Computed values

rhombohedral Pb2CdSnTe4 (R3m) by HSE06 hybrid DFT => theoretical direct band gap 0.958 eV
cubic KVCl6 (F-43m), (110) slab, film thickness 10.2 Å by HISS => theoretical direct band gap 2.511 eV
MgBe2S3 (Cc), (010) surface, 16.4 Å film by HSE06 hybrid DFT => theoretical direct band gap 4.281 eV
orthorhombic Mg2SiO4 (Fddd), (010) slab, film thickness 9.3 Å by r2SCAN+D3(BJ) => theoretical direct band gap 4.555 eV; vs experiment: bulk Mg2SiO4 (forsterite, olivine, Pnma): band gap = 8.8 eV (approximate)
rhombohedral LuBiO3 (R3c), (11-20) slab, film thickness 11.8 Å by HISS => theoretical direct band gap 4.327 eV
tetragonal CdHgTe2 (I-42d), (110) slab, film thickness 13.8 Å by DFT (PBEsol) => theoretical direct band gap 0.697 eV
trigonal GeP (P-3m1), two-dimensional crystal, 2 monolayers by HSE06+D3(BJ) => theoretical direct band gap 1.845 eV; vs experiment: bulk GeP (C2/m): band gap = 0.9 eV
orthorhombic ZnGaSnSb3 (Imm2), (010) slab, film thickness 8.9 Å by HSE12+SOC => theoretical direct band gap 0.619 eV
ilmenite-type ZnGeO3 by GW (G₀W₀@r2SCAN) => theoretical direct band gap 4.983 eV
monoclinic Sn2PtS6 (C2/m) by r2SCAN+D3(BJ) => theoretical direct band gap 1.756 eV
α-cristobalite SiO2 (P41212), (001) surface, 7.0 Å film by optB88-vdW => theoretical direct band gap 4.098 eV; vs experiment: bulk SiO2 (P42/mnm): optical gap = 8.75 eV (single crystal, 290 K, optical absorption threshold)
HgZnS2, slab cut parallel to the (11-20) plane, approximately 8 Å thick, indexed in the unit cell of the ordered structure by HSE06 hybrid DFT => theoretical direct band gap 2.428 eV
tetragonal Ba2SeTe (P4/mmm), (110) slab, film thickness 13.5 Å by HSE06 hybrid DFT => theoretical direct band gap 2.555 eV
NbPo2H (R3m), sheet, 3 layers by HSE06+D3 => theoretical direct band gap 1.789 eV
orthorhombic LuInO3 (Pnma), (100) slab, film thickness 11.4 Å by vdW-DF2 => theoretical direct band gap 1.644 eV
trigonal SrCaCu2P2 (P-3m1), (11-20) slab, film thickness 8.0 Å by HISS => theoretical direct band gap 1.602 eV